DFT results

DD-r²SCANH with spin-orbit coupling run on gallium sesquisulfide (Ga2S3) (P6_3cm) finished: calculated band gap E_g = 4.53 eV; vs expt.: Ga2S3 (α): optical gap = 3.42 eV (77 K)
HSE run on ordered Sn0.5Ge0.5Te (Pm) finished: calculated band gap E_g = 0.25 eV
HSE run on Zn2AuInSe4 (I-42m) finished: calculated band gap E_g = 0.94 eV
HSE run on CaBi7Cu7TcO8Se8 (Pm) finished: calculated band gap E_g = 0.88 eV
r²SCAN run on Ta3Ru4Cd2 (I4/mmm) finished: calculated band gap E_g = 0.00 eV
HSE run on ZnBe2O3 (Cmc21) finished: calculated band gap E_g = 5.74 eV
r²SCAN run on GaHf2AsSeS (P-4m2) finished: calculated band gap E_g = 0.00 eV
HSE run on NiGeO4 (Pnma) finished: calculated band gap E_g = 2.31 eV
HSE run on NaLiBe3O4 (C2/m) finished: calculated band gap E_g = 6.71 eV
an optimally tuned hybrid with spin-orbit coupling run on TlAsO2 (Pbcm) finished: calculated band gap E_g = 3.48 eV
HSE run on SrCu2SiO4 (I-42m) finished: calculated band gap E_g = 1.96 eV
HSE run on BiAlS3 (Cm) finished: calculated band gap E_g = 2.65 eV
HSE run on YWN3 (Pna2_1) finished: calculated band gap E_g = 2.11 eV
HSE run on magnesium molybdate (MgMoO4) (P-1) finished: calculated band gap E_g = 5.81 eV; vs expt.: MgMoO4 (C2/m): optical gap = 4.97 eV (the energy at which the edge's Urbach tails converge, from 100 to 500 K, by optical absorption, on a single crystal)
HSE run on Ba3Al2As4 (C2/c) finished: calculated band gap E_g = 1.62 eV
HSE run on AgMgZnF5 (C2/c) finished: calculated band gap E_g = 4.18 eV